[r2SCAN+rVV10] rhombohedral bismuth triselenide (remark: without LO-TO splitting): highest zone-center phonon = 183 cm⁻¹; vs experimental value: highest zone-centre phonon = 172 cm⁻¹ (rhombohedral alpha, single crystal, Raman spectroscopy)
[r2SCAN] tetragonal Ag2InBS4 [No. 82] (remark: without LO-TO splitting): highest zone-center phonon = 595 cm⁻¹
[r2SCAN] rhombohedral BaRuF6 [No. 166] (remark: has imaginary modes; without LO-TO splitting): highest zone-center phonon = 613 cm⁻¹
[r2SCAN] trigonal EuCrTeO6 [No. 163] (remark: without LO-TO splitting): highest zone-center phonon = 685 cm⁻¹